Simulation summary

We ran PBE+SOC on a 2D form of ordered Hf$_{0.5}$Zr$_{0.5}$S$_2$ (uniaxial strain ε$_{yy}$ = +3%, y in-plane and ⊥ shortest lattice vector) and found that its calculated minimum direct energy gap is 1.196 eV. When rhombohedral Ge1 N4 Si2 (R3m, rhombohedral) is calculated with LDA, the calculated minimum direct energy gap is 2.425 eV. When rutile GeO2 (P42/mnm) (started as rutile) is calculated with PBE0, the calculated minimum direct energy gap is 3.525 eV. Measurements on it find a band gap of 4.68 eV (rutile, 10 K, optical absorption). When monoclinic ordered Hf$_{0.5}$Ti$_{0.5}$GeO$_4$ (C2/m, monoclinic) ((010) biaxial strain, ε$_∥$ = +2%, ε$_⊥$ = 0) is calculated with GW (G₀W₀@PBE), the calculated minimum direct energy gap is 2.994 eV. We ran TASK on rhombohedral K1 La1 O2 (R$\bar{3}$m, rhombohedral) (biaxial ε$_∥$ = +3.6%, (10$\bar{1}$0) plane) and found that its calculated minimum direct energy gap is 5.278 eV. We ran PBE on orthorhombic O3 Pb1 Zr1 (Amm2, orthorhombic) (-2.4% [100] uniaxial strain) and found that its calculated minimum direct energy gap is 2.958 eV. We ran PBE0 on rhombohedral Al1 La1 O6 Sc2 (R3, rhombohedral) and found that its calculated minimum direct energy gap is 6.745 eV. We ran r2SCAN on monoclinic Al1 Cu3 In2 O6 (C2/m, monoclinic) (biaxial ε$_∥$ = +1%, (001) plane) and found that its calculated minimum direct energy gap is 1.628 eV. We ran revPBE+D3 on rhombohedral ordered In$_{0.5}$Ga$_{0.5}$N (R3m, rhombohedral) (biaxial ε$_∥$ = +2.25%, (0001) plane) and found that its calculated minimum direct energy gap is 0.195 eV. As measured, In0.5Ga0.5N (alloy, wurtzite, P63mc) has a band gap of 1.75 eV (film, 295 K, optical absorption). We ran PBEsol on trigonal Lu1 O3 Y1 (P3m1, trigonal) (biaxial ε$_∥$ = -2%, (0001) plane) and found that its calculated minimum direct energy gap is 4.065 eV. When monoclinic Ba1 O3 Ti1 (Pm, monoclinic) is calculated with HSEsol, the calculated minimum direct energy gap is 3.722 eV. Experimentally, Ba1 O3 Ti1 (tetragonal, P4mm) has a smallest direct gap of 3.13 eV (single crystal, 298 K, from k^2 extrapolation, optical absorption edge). We ran r2SCAN on monoclinic ordered In$_{0.75}$Al$_{0.25}$N (Cm, monoclinic) (biaxial ε$_∥$ = -1.5%, (001) plane) and found that its calculated minimum direct energy gap is 0.758 eV. When a 2D form of Hf1 Pt2 S1 Se5 (uniaxially strained by +2% along a shortest lattice vector) is calculated with PBE, the calculated minimum direct energy gap is 1.095 eV. When In2SeS (Pmn21) is calculated with PBE, the calculated minimum direct energy gap is 1.503 eV. We ran r2SCAN on tetragonal Mg1 Se2 Sn1 (P4mm, tetragonal) and found that its calculated minimum direct energy gap is 1.019 eV. We ran PBEsol on tetragonal Al2 O6 Sr1 Ti1 (P4/mmm, tetragonal) and found that its calculated minimum direct energy gap is 0.881 eV.